Computed values

compound & symmetry & system & theory & remark & formation enthalpy [eV per atom] & measured \\
\hline
Sb2AsPF & C2/m & - & DFT (r2SCAN) & doubtful: it includes the strain energy of another functional's geometry & -0.5 & - \\
ordered Sn0.5Ge0.5 & P63mc & - & DFT (PBEsol) & - & 0.0 & - \\
NaGaSi2O6 clinopyroxene & - & - & PBEsol+D3(BJ) & doubtful: it includes the strain energy of another functional's geometry & -2.5 & - \\
AuHg3O2 & Pmma & - & MACE-MPA-0 (machine-learned potential) & doubtful: it includes the strain energy of another functional's geometry & -0.1 & - \\
CSi2 & Imma & - & DFT (PBE) & doubtful: it includes the strain energy of another functional's geometry & 0.4 & - \\
ordered Cd0.5Zn2.5SO2 & P3m1 & - & SevenNet-0 (machine-learned potential) & - & -1.1 & - \\
B1 LaSe & - & - & PBE+D4 & doubtful: it includes the strain energy of another functional's geometry & -2.0 & formation enthalpy -398.5 kJ/mol (298.15 K, derived from measured atomisation enthalpy, Knudsen effusion mass spectrometry) \\
cobalt nickel silicide (CoNiSi2) & Pmc21 & - & SevenNet-l3i5 (machine-learned potential) & - & -0.5 & - \\
NbTiO4 & I-4m2 & - & revPBE & doubtful: it includes the strain energy of another functional's geometry & -2.7 & - \\
InGa3TeSe3 & P3m1 & - & r2SCAN+D3(BJ) & - & -0.6 & - \\
B2 FeRh & Pm-3m & - & DFT (PBEsol) & - & 0.0 & - \\
Sb2S3 & - & atomically thin sheet & PET-OMAD-S (machine-learned potential) & - & -0.2 & - \\
thiogallate-type CdAl2S4 & - & - & PW91 & doubtful: it includes the strain energy of another functional's geometry & -1.0 & - \\
Sc3Hf3FeTe2 & Amm2 & - & DFT (PBE) & - & -0.5 & - \\
intermetallic PtCuSn2 & Pnnm & - & PET-OMat-S (machine-learned potential) & - & -0.3 & - \\
Sb2SeTe2 & Cm & - & r2SCAN+rVV10 & doubtful: it includes the strain energy of another functional's geometry & -0.2 & - \\
tantalum niobium tungsten oxide (Ta2NbWO6) & Cm & - & DFT-LDA & - & -2.6 & - \\
cadmium mercury sulfide (CdHg2S3) & Cmc21 & - & DFT (PBE) & - & -0.3 & - \\
intermetallic YNbPd & I4mm & - & PET-OMat-S (machine-learned potential) & - & -0.2 & - \\
BiSb5Te5Se & P3m1 & - & PBE+D4 & - & -0.1 & - \\
cuprite-structure Ag2O & - & - & vdW-DF-C09 & doubtful: it includes the strain energy of another functional's geometry & -0.1 & formation enthalpy -31.05 kJ/mol (298.15 K) \\
PtPdTe4 & P21/c & - & PET-MAD-S 1.6 (machine-learned potential) & - & -0.3 & - \\
TiW2MoSe4Te3S & Pm & - & DFT-LDA & doubtful: it includes the strain energy of another functional's geometry & -0.6 & - \\
ordered Ga0.5Al0.5ScO3 & R3 & - & SevenNet-l3i5 (machine-learned potential) & - & -2.9 & - \\
zirconium titanium vanadium nitride (Zr2Ti2VN5) & Immm & - & PET-OMat-S (machine-learned potential) & not the ground state & -1.6 & - \\
ordered CuIn0.5Al0.5O2 & P-3m1 & - & DFT (PBEsol) & - & -1.6 & - \\
NbWTe4 & Cm & - & PET-OMat-S (machine-learned potential) & doubtful: it includes the strain energy of another functional's geometry & -0.2 & - \\
Al3BP4 & P-43m & - & DFT (PBEsol) & - & -0.4 & - \\
Pd2Pt4Ge3 & Amm2 & - & PET-OMat-S (machine-learned potential) & - & -0.4 & - \\
InGa3P2Sb2 & Fmm2 & - & SevenNet-l3i5 (machine-learned potential) & - & -0.2 & - \\
willemite-II Si3N4 & I-43d & - & r2SCAN+rVV10 & doubtful: it includes the strain energy of another functional's geometry & -1.3 & Si3N4 (P63): formation enthalpy -1.226 eV/atom (powder, 298.15 K, fluorine combustion calorimetry) \\
titanium molybdenum vanadium telluride (TiMo2VTe8) & Pm & atomically thin sheet, 1 layer & DFT-LDA & - & -0.3 & - \\